Benchmark for AgAuCl4 (C2/c)

Volume. Calculations give 24.27 Å³/atom with r²SCAN+D3(BJ), 23.9 Å³/atom with SevenNet-0+D3(BJ) (machine-learned potential), 24.21 Å³/atom with optB86b-vdW, 24.47 Å³/atom with rVV10, 24.58 Å³/atom with r²SCAN+D3(BJ)-ATM+SOC, 23.98 Å³/atom with r²SCAN+rVV10, 24.05 Å³/atom with HSE06+D3, 24.34 Å³/atom with r²SCAN+D4, 21.58 Å³/atom with LDA, 24.14 Å³/atom with PET-MAD-S 1.6+D3(BJ) (machine-learned potential), 24.05 Å³/atom with HSE06+D3(BJ), 22.2 Å³/atom with PET-OMAD-S+D3(BJ) (machine-learned potential) and 26.43 Å³/atom with r²SCAN. Experiment gives 24.88 Å³/atom (diffraction).